Simulation summary

Experiment gives SnTe (Fm-3m) a band gap of 0.18 eV. At the DFT-HSE06 level, cubic SnTe shows a calculated Eg (direct) of 0.24 eV.
At the DFT-HSE06 level, Rb2CuBr5 in P4/mmm shows a calculated Eg (direct) of 0.18 eV.
In experiments on Zr3N4 (cubic Th3P4 type, I-43d), the band gap is 1.6 eV (direct; spectroscopy combined with theory, soft X-ray spectroscopy). At the DFT-HSE06 level, Zr3N4 in Pnma shows a calculated Eg (direct) of 1.99 eV.
At the DFT-HSE06 level, Sr2Cu2CoO2Se2 in I4/mmm shows a calculated Eg (direct) of 2.32 eV.
At the DFT-HSE06 level, Sr2Bi2Te5 in P-3m1 shows a calculated Eg (direct) of 1.09 eV.
At the DFT-HSE06 level, Ca4MnO5 in I4/m shows a calculated Eg (direct) of 4.38 eV.
When Sb4Se3S3 (alloy, Pnma) is measured, the band gap is 1.33 eV (nanostructure, optical absorption). According to HSE06+D3, Sb4Se3S3 in Pmc21 has a calculated Eg (direct) of 1.47 eV, a density of 5.66 g/cc and a signed distance to the hull of all other phases (positive above) of 5 meV per atom.
At the r2SCAN+rVV10 level, olivine-type Mg2SiS4 in Pnma shows a calculated Eg (direct) of 3.41 eV.
At the DFT-HSE06 level, Nd2Te4O11 in C2/c (remark: 4f levels left out) shows a calculated Eg (direct) of 4.92 eV.
Experimentally, ZnGa2S4 (defect chalcopyrite, I-4) has a density of 3.8 g/cm³ (structure uncertain). According to HSE06+D3, ZnGa2S4 in P-3m1 has a calculated Eg (direct) of 1.64 eV, a density of 4.01 g/cc and a signed distance to the hull of all other phases (positive above) of 156 meV per atom.
At the DFT-HSE06 level, Lu3AlO6 in Cmc21 shows a calculated Eg (direct) of 5.94 eV and a calculated band-gap energy (incl. SOC) of 5.82 eV.
Measurements on InN (P63mc) find a band gap of 0.7 eV (approximate). Measurements on InN (phase not stated) find a band gap of 0.7 eV (approximate, revised value). At the DFT-r2SCAN level, B1 InN shows a calculated Eg (direct) of 1.28 eV and a calculated band-gap energy (incl. SOC) of 0.43 eV.
According to DFT-HSE06, BaHgO2 in R-3m has a calculated Eg (direct) of 4.01 eV.
According to DFT-HSE06, Dy2TeSe2 in Immm (remark: 4f levels left out) has a calculated Eg (direct) of 2.52 eV and a calculated band-gap energy (incl. SOC) of 1.86 eV.
In experiments on LuAgTe2 (P3m1), the density is 8.06 g/cm³ (trigonal, CuScS2 type, X-ray). At the r2SCANh level, LuAgTe2 in P3m1 shows a calculated Eg (direct) of 2.65 eV, a calculated band-gap energy (incl. SOC) of 1.65 eV, a density of 7.20 g/cc and a signed distance to the hull of all other phases (positive above) of 19 meV per atom.
According to DFT-HSE06, MgCd4S5 in I-4 has a calculated Eg (direct) of 2.54 eV, a density of 4.23 g/cc and a signed distance to the hull of all other phases (positive above) of 7 meV per atom.
At the r2SCANh level, InAl2P3 in Imm2 shows a calculated Eg (direct) of 2.44 eV, a calculated band-gap energy (incl. SOC) of 2.30 eV, a density of 3.29 g/cc and a signed distance to the hull of all other phases (positive above) of 6 meV per atom.
According to DFT-HSE06, Al2SiTe in I-42d has a calculated Eg (direct) of 1.59 eV and a calculated band-gap energy (incl. SOC) of 1.47 eV.
According to DFT-HSE06, MgCrO4 in Cmcm has a calculated Eg (direct) of 3.87 eV.
According to DFT-HSE06, CaBr2·2H2O in Pbcn has a calculated Eg (direct) of 5.94 eV and a calculated band-gap energy (incl. SOC) of 5.87 eV.
According to r2SCAN+rVV10, MgHg3Se4 in P-43m has a calculated Eg (direct) of 0.29 eV.
At the DFT-r2SCAN level, Sr3TiO5 in I4/mcm shows a calculated Eg (direct) of 3.47 eV.
According to DFT-HSE06, K8As2Te in Immm has a calculated Eg (direct) of 1.15 eV.
At the DFT-HSE06 level, half-Heusler ThPtSn shows a calculated Eg (direct) of 1.24 eV.